Pd3NiGe4 (Pm), at 10 GPa | RPBE | density of states N(E) averaged over approximately EF ± 0.2 eV: 0.284 states/eV per atom
B3N2P (P-6m2, no. 187) | r2SCAN+rVV10 | a: 2.785 Å | lattice constant c: 20.37 Å | density: 2.219 g/cm^3 | average nearest-neighbor distance: 1.608 Å
hcp aluminum | SevenNet-0 (machine-learned potential) | G_Hill: 22.00 GPa | Hill Young's modulus EH: 60.28 GPa | elastic constant C11: 112.4 GPa | elastic constant C12: 64.76 GPa | elastic constant C13: 62.29 GPa | elastic constant C33: 94.77 GPa [experimental value: Al (Fm-3m): Young's modulus 71 GPa (350 K); Al (fcc, Fm-3m): shear modulus 25 GPa (298 K)]
indium (Pm-3m, no. 221) | DFT-PBE | atomic volume: 29.2 Å^3/atom [experimental value: In (I4/mmm): volume 25.49 Å³/atom (diffraction)]
Cs2PbSnCl6 (P4/mmm) | DFT-PBE | atomic volume: 36.8 Å^3/atom
rock-salt SnSe (Fm-3m) | r2SCAN+rVV10 | formation enthalpy: -0.44 eV atom⁻¹ [experimental value: SnSe (Pnma): formation enthalpy -88.7 kJ/mol]
MgS2 (C2/m) | DFT-PBEsol | G_Hill: 12.27 GPa | Hill Young's modulus EH: 34.52 GPa | Poisson's ratio (Hill): 0.407 | longitudinal sound velocity vl (polycrystalline): 5.678 km s⁻¹ | transverse wave speed cT in a polycrystalline solid: 2.252 km s⁻¹ | ΘD (elastic): 278.8 K
Nb2RuCo (P4/mmm, no. 123) | DFT-PBEsol (remark: not the ground state; doubtful) | lattice constant c: 6.516 Å
ordered InTe0.25Se0.5S0.25, 2D sheet | DFT-HSE06 (remark: doubtful) | EA: 3.83 eV
YSc2In2N5 (R-3m, no. 166), biaxially strained by -0.5% in the (0001) plane | DFT-PBE | perpendicular strain ε⊥ along the (0001) normal: 0.265 %
InGaSbCl (P3m1), at 1 GPa | rev-vdW-DF2 | volume change: -8.238 %
NbW3 (Pm-3m, no. 221) | DFT-PBEsol (remark: without LO-TO splitting) | ω_max(Γ): 228 cm-1